Compound  Space group  System  Method  Remark  Result  experiment
fcc cobalt(111) surface  -  8.0 Å film  PBEsol+SOC  -  electron work function 5.13 eV  Co (fcc, Fm-3m): work function = 5 eV
Hf-W-Zn compound HfWZn$_4$  No. 216  neutral $\mathrm{V_{W}}$ defect, 24-atom cell  r²SCAN  -  mean radial shift ⟨Δr⟩ of the defect's first neighbours (negative if inward) 0.028 Å; maximum displacement of a host atom from its unrelaxed position 0.039 Å  -
magnesium nickel oxide (MgNi$_2$O$_4$)  No. 141  $\mathrm{Ga_{Mg}}$ defect, 1 in 4  r2SCAN+rVV10  -  ΔE$_{sub}$ 1.06 eV  -
francium rubidium antimonide (FrRbSb$_3$)  No. 69  neutral $\mathrm{V_{Sb}}$ defect (site 1 of 2), 30-atom cell, from the pure elements  r²SCAN  -  E$_f$ 1.40 eV  -
Y2PdGe2  P4/mbm  -  optB88-vdW  -  electronic density of states near the Fermi level (within about 0.2 eV) 0.634 states/eV per atom  -
Co$_4$V$_2$SiGe$_3$  No. 38  -  PBEsol  doubtful: the cells may be in different spin or electronic states, so their differences needn't come from the stated change  largest single-site spin moment (m$_{max}$) 1.478 μB; formation energy referenced to the I4/mmm phases of Co$_2$VSi$_2$ and Co$_2$VGe$_2$ -5.622 meV atom⁻¹  -
magnesium tin arsenide (MgSn$_2$As$_2$)  -  (11$\bar{2}$0)-oriented film, about 8 Å thick (on the ordered crystal's own axes), with Zn for the outermost Sn  r²SCAN  -  ionization energy 4.80 eV  -
ordered Mg$_{0.25}$Cd$_{0.75}$Te  No. 6  -  TASK  -  calculated maximum bandgap in the neighbourhood of the Fermi energy 2.397 eV; calculated HOMO-LUMO gap 2.397 eV  -
lanthanum palladium silver germanide (La$_2$Pd$_3$AgGe$_4$)  No. 21  -  r²SCAN  -  electronic density of states near the Fermi level (within about 0.4 eV) 0.457 states/eV per atom  -
monoclinic lanthanum vanadate  -  $\mathrm{Lu_{La}}$ defect, 1 in 4  B1WC  -  calculated maximum bandgap in the neighbourhood of the Fermi energy 4.863 eV; calculated HOMO-LUMO gap 4.863 eV  undoped LaVO4 (monoclinic monazite, P21/c): band gap = 3.5 eV (powder)
Mn-Co-Ni compound MnCoNi$_2$  No. 139  (100) surface plane, 3.5 Å film  PET-OMat-S (machine-learned potential)  -  specific surface energy 2.16 J/m²  -
CaB$_2$SnO$_6$  No. 148  neutral $\mathrm{V_{Ca}}$ defect, 40-atom cell  r2SCAN+D3(BJ)  -  total magnetic moment per cell 2 μB; largest single-site spin moment (m$_{max}$) 0.130 μB  -
Cu-In-Ga compound CuInGa$_3$  No. 11  -  r²SCAN  -  minimum atomic pair distance r$_{min}$ 2.480 Å  -
tetragonal platinum(II) sulfide  -  $\mathrm{Nb_{Pt}}$ defect, 1 in 16  TASK  doubtful: the moment doesn't fit the electron count, so bands are partly filled on this k-mesh  total magnetic moment per cell 2.248 μB; largest single-site spin moment (m$_{max}$) 1.356 μB  -
Cs$_2$HfBrCl$_4$I  No. 107  -  PBEsol  -  ΔE$_f$ -1.94 eV atom⁻¹  -
ordered In$_{0.4}$Ga$_{0.6}$Sb  No. 119  -  PBEsol  -  compression modulus 47 GPa  -